## SnPb$_{3}$S$_{2}$Se$_{2}$ (Pmmm)
HSEsol results
computed band gap: 0.2 eV

## ordered InAl$_{0.75}$Ga$_{0.25}$O$_{3}$ (R3)
DFT (PBE) results
computed band gap: 2.2 eV

## ZnMgNF (P$\bar{6}$m2), biaxially strained by -1% in the (0001) plane
DFT (PBEsol) results
computed band gap: 0.0 eV

## P$_{2}$O$_{3}$ (Fd$\bar{3}$m)
HSE06@PBE results
computed band gap: 5.5 eV

## GeSiN$_{2}$O (Cm), biaxially strained by -0.5% in the (001) plane
HSE06@PBE results
computed band gap: 5.2 eV

## wurtzite AlN (P6$_{3}$mc), biaxially strained by +3.6% in the (0001) plane
DFT (PBEsol) results
computed band gap: 3.4 eV
measured: unstrained AlN (wurtzite, P63mc): band gap = 6.2 eV (300 K, direct)

## Lu4AlNbO10 (Cc), +1.5% biaxial strain in the (001) plane
DFT (PBE) results
computed band gap: 3.5 eV

## MgGeO$_{3}$ (P4mm), at 1.5 GPa
revPBE+D3(BJ) results
computed band gap: 1.5 eV
measured: MgGeO3 (Pbca) at ambient pressure: optical gap = 5.68 eV (polycrystal, 295 K, diffuse reflectance)

## PtHfS$_{4}$ (P2/m)
optB88-vdW results
computed band gap: 0.7 eV

## PbSn$_{3}$Ga$_{4}$ (I$\bar{4}$2m), at 1 GPa
revPBE+D3(BJ) results
computed band gap: 0.0 eV

## diamond (C)
HSE06 hybrid DFT results
computed band gap: 5.2 eV
measured: band gap = 5.5 eV (diamond, bulk)

## rhombohedral Al$_{4}$C$_{3}$
PBE+D3 results
computed band gap: 1.4 eV
measured: band gap = 2.3 eV (single crystal, optical absorption)

## alpha-GaN
GW (G₀W₀@PBE) results
computed band gap: 2.5 eV
measured: band gap = 3.5 eV (wurtzite, 300 K)

## MoNi (P$\bar{6}$m2)
DFT (PBE) results
computed band gap: 0.0 eV

## ordered HfSe$_{0.25}$S$_{0.75}$Te, isolated sheet, in-plane ε$_{xx}$ = ε$_{yy}$ = -1%
DFT (PBEsol) results
computed band gap: 0.0 eV

## GaSe, isolated sheet, in-plane ε$_{xx}$ = ε$_{yy}$ = +1.6%
DFT (PBEsol) results
computed band gap: 1.7 eV